TlAg2PBr6 [R-3]; optPBE-vdW; electron band mass 0.69 m0
Al4GaInPd4 [C2/m], -1% [001] uniaxial strain; DFT (r2SCAN); unit-cell edge length a 12.75 angstrom; unit cell dimension b 4.318 angstrom; c lattice constant 7.422 angstrom; mass density 7.161 g/cc; average nearest-neighbor distance ⟨d_NN⟩ 2.518 angstrom; shortest Ga–X distance (X in the first shell) 2.532 angstrom
Be3Fe [P4/mmm], +0.8% [110] uniaxial strain; r²SCAN+SOC (remark: not the ground state); electronic density of states near the Fermi level (within about 0.4 eV) 0.391 states/eV per atom; largest atomic spin magnetic moment 1.619 Bohr magnetons; largest single-atom μ_orb (magnitude) 0.026 Bohr magnetons
scheelite-type scandium vanadate, biaxially strained by +2% in the (110) plane, cell otherwise fixed; hybrid DFT (HSE06); calculated direct gap E_g,dir 3.912 eV; vs expt.: unstrained ScVO4 (I41/amd): optical gap = 3.49 eV (77 K, lowest band of the luminescence excitation spectrum)
gallium [P-1]; DFT-PBEsol (remark: doubtful); unit-cell edge length a 2.787 angstrom; unit cell dimension b 4.163 angstrom
γ-titanium aluminide [P4/mmm]; r²SCAN+rVV10 (remark: doubtful: it includes the strain energy of another functional's geometry); enthalpy of formation -0.5 eV/atom; vs expt.: formation enthalpy = -72.7 kJ/mol
Mg2Cd3Se2Te3 [R3m]; HISS; calculated band-gap energy 1.7 eV
SrGeNb2O8 [C2/m]; CHGNet 0.3.0 (machine-learned potential); volume 16 Å³ per atom
ZnLiNaSe2 [P3m1]; DFT (LDA); lowest zone-center optical phonon frequency (negative if imaginary) 77.67 1/cm
SnGe3S2Se2 [R3m]; DFT (r2SCAN) (remark: doubtful: it relaxed to a cell whose proportions differ from the given one's by over 8%; without LO-TO splitting); highest optical phonon frequency at Γ 272 1/cm
In2Al3NAs4 [Imm2]; MACE-MPA-0 (machine-learned potential); polycrystalline longitudinal elastic wave velocity v_l 4.841 km s⁻¹; S-wave velocity of the polycrystalline material 2.461 km s⁻¹; elastic Debye temperature θ_D 291.3 K
InAl4P5 [R3m], +1% biaxial strain in the (0001) plane; PET-OMAD-S (machine-learned potential); average lattice thermal conductivity at room temperature 29.99 W/m-K; in-plane (⊥ c) lattice thermal conductivity at room temperature 38.54 W/m-K; isotropic average of the lattice thermal conductivity tensor at room temperature in the absence of isotopic disorder 30.03 W/m-K
La3InCu4O8 [R-3m]; DFT (r2SCAN); volume 17 Å³ per atom
ZnPt2ScLa [I-4m2]; DFT (LDA); electronic density of states near the Fermi level (within about 0.2 eV) 0.730 states/eV per atom
GaInNAs [R3m], (0001) plane strained biaxially by -1%; DFT (r2SCAN); perpendicular strain ε_⊥ along the (0001) normal 0.519 %
KRbLaYTe4 [P2/m], +1.6% biaxial strain in the (001) plane; SOGGA; lowest zone-center optical phonon frequency (negative if imaginary) 44.57 1/cm
TiHf2C2 [R-3m]; PBEsol+DMFT; maximum PM-phase persistent d-shell moment 0.074 Bohr magnetons; instantaneous d-shell moment (maximum over sites) 1.507 Bohr magnetons; mass enhancement m*/m 1.017
YB [P21/m]; WC; electronic density of states near the Fermi level (within about 0.4 eV) 0.672 states/eV per atom
rocksalt indium monoselenide [Fm-3m], +1% [001] uniaxial strain; rev-vdW-DF2; lowest zone-center optical phonon frequency (negative if imaginary) 82.14 1/cm
GaAl2P2As [P3m1], -1% uniaxial strain along [11-20]; DFT-PBEsol; lowest zone-center optical phonon frequency (negative if imaginary) 65.64 1/cm; average lattice thermal conductivity at room temperature 38.00 W/m-K; in-plane (⊥ c) lattice thermal conductivity at room temperature 42.48 W/m-K; c-axis lattice thermal conductivity at room temperature 29.04 W/m-K; isotropic average of the lattice thermal conductivity tensor at room temperature in the absence of isotopic disorder 38.52 W/m-K
GaAgSeTe [I212121]; r²SCANh; calculated direct gap E_g,dir 1.305 eV
PtNa2I6 [R-3], -1.5% [11-20] uniaxial strain; rVV10; calculated direct gap E_g,dir 1.114 eV
Sn2SrSe3 [P-3m1], in the unit cell of CaSn2Se3; hybrid DFT (HSE06); calculated direct gap E_g,dir 0.595 eV
Li3Hg2In3Te8 [P-4]; DFT (r2SCAN); calculated direct gap E_g,dir 1.215 eV